r2SCAN+U shifted to the HSE06 gap gives CeHf2MoO8 in Cmmm a long-wavelength refractive index of 2.30, an ε∞ of 5.29, a refractive index at a wavelength of 589 nm of 3.43, a birefringence in the long-wavelength limit of 0.238, a birefringence Δn at 589 nm of 2.546 and a direct absorption onset at α = 1 μm⁻¹ of 1.96 eV.
r2SCAN shifted to the HSE06 gap gives Ba5(PO4)3Cl in P63/m a long-wavelength refractive index of 1.71, an ε∞ of 2.91, a refractive index at a wavelength of 589 nm of 1.72, a birefringence in the long-wavelength limit of 0.004, a birefringence Δn at 589 nm of 0.005 and an Abbe coefficient of 64. In experiments on Ba5(PO4)3Cl (P63/m), the refractive index is 1.696 (at 589 nm, in the basal plane).
r2SCAN shifted to the HSE06 gap gives La2S3O12 in C2/c a long-wavelength refractive index of 1.61, an ε∞ of 2.60, a refractive index at a wavelength of 589 nm of 1.62, a birefringence in the long-wavelength limit of 0.024, a birefringence Δn at 589 nm of 0.025 and an Abbe coefficient of 78.
r2SCAN+rVV10 shifted to the HSE06 gap gives PbIBr2 in C2/m a long-wavelength refractive index of 2.20, an ε∞ of 4.83, a refractive index at a wavelength of 589 nm of 2.36, a birefringence in the long-wavelength limit of 0.506, a birefringence Δn at 589 nm of 0.711 and a direct absorption onset at α = 1 μm⁻¹ of 2.92 eV.
r2SCAN shifted to the HSE06 gap predicts that K3ScP2O8 in P-3 has a long-wavelength refractive index of 1.63, an ε∞ of 2.65, a refractive index at a wavelength of 589 nm of 1.64, a birefringence in the long-wavelength limit of 0.014, a birefringence Δn at 589 nm of 0.015 and an Abbe coefficient of 61.
r2SCAN+rVV10 shifted to the HSE06 gap predicts that C8H17NSSi in P-1 has a long-wavelength refractive index of 1.68, an ε∞ of 2.83, a refractive index at a wavelength of 589 nm of 1.72, a birefringence in the long-wavelength limit of 0.139, a birefringence Δn at 589 nm of 0.169 and an Abbe coefficient of 25.
r2SCAN+U+rVV10 shifted to the HSE06 gap predicts that MoTlK2Cl8 in P2/m has a long-wavelength refractive index of 1.87, an ε∞ of 3.50, a refractive index at a wavelength of 589 nm of 1.92, a birefringence in the long-wavelength limit of 0.135, a birefringence Δn at 589 nm of 0.313 and a direct absorption onset at α = 1 μm⁻¹ of 1.78 eV.
r2SCAN+U shifted to the HSE06 gap predicts that VCrO3 in P1 has a long-wavelength refractive index of 2.33, an ε∞ of 5.42, a refractive index at a wavelength of 589 nm of 2.46, a birefringence in the long-wavelength limit of 0.042, a birefringence Δn at 589 nm of 0.061 and a direct absorption onset at α = 1 μm⁻¹ of 2.63 eV.
r2SCAN+U shifted to the HSE06 gap predicts that CoCaO3 in P-1 has a long-wavelength refractive index of 2.38, an ε∞ of 5.68, a refractive index at a wavelength of 589 nm of 2.58, a birefringence in the long-wavelength limit of 0.324, a birefringence Δn at 589 nm of 0.393 and an Abbe coefficient of 8.2.
r2SCAN shifted to the HSE06 gap predicts that InAg3F6 in P21/c has a long-wavelength refractive index of 1.67, an ε∞ of 2.77, a refractive index at a wavelength of 589 nm of 1.69, a birefringence in the long-wavelength limit of 0.019, a birefringence Δn at 589 nm of 0.021 and a direct absorption onset at α = 1 μm⁻¹ of 3.36 eV.
r2SCAN+rVV10 shifted to the HSE06 gap gives ThNaRbBr6 in P-31c a long-wavelength refractive index of 1.70, an ε∞ of 2.90, a refractive index at a wavelength of 589 nm of 1.73, a birefringence in the long-wavelength limit of 0.004, a birefringence Δn at 589 nm of 0.004 and an Abbe coefficient of 34.
r2SCAN+U+rVV10 shifted to the HSE06 gap gives TiPb2CsCl8 in P-1 a long-wavelength refractive index of 1.91, an ε∞ of 3.66, a refractive index at a wavelength of 589 nm of 1.96, a birefringence in the long-wavelength limit of 0.060, a birefringence Δn at 589 nm of 0.067 and a direct absorption onset at α = 1 μm⁻¹ of 4.09 eV.
r2SCAN shifted to the HSE06 gap predicts that ZnK2Si4O10 in P212121 has a long-wavelength refractive index of 1.53, an ε∞ of 2.33, a refractive index at a wavelength of 589 nm of 1.54, a birefringence in the long-wavelength limit of 0.001, a birefringence Δn at 589 nm of 0.001 and an Abbe coefficient of 74.
r2SCAN+U shifted to the HSE06 gap predicts that Cr3FeMn2O8 in R-3m has a long-wavelength refractive index of 2.16, an ε∞ of 4.67, a refractive index at a wavelength of 589 nm of 2.25, a birefringence in the long-wavelength limit of 0.030, a birefringence Δn at 589 nm of 0.045 and an Abbe coefficient of 15.
r2SCAN shifted to the HSE06 gap gives RhPb2F8 in P-1 a long-wavelength refractive index of 1.83, an ε∞ of 3.35, a refractive index at a wavelength of 589 nm of 1.78, a birefringence in the long-wavelength limit of 0.124, a birefringence Δn at 589 nm of 0.310 and a direct absorption onset at α = 1 μm⁻¹ of 1.87 eV.
r2SCAN shifted to the HSE06 gap predicts that BaCl2O6 in Fdd2 has a long-wavelength refractive index of 1.64, an ε∞ of 2.70, a refractive index at a wavelength of 589 nm of 1.66, a birefringence in the long-wavelength limit of 0.083, a birefringence Δn at 589 nm of 0.088 and an Abbe coefficient of 56.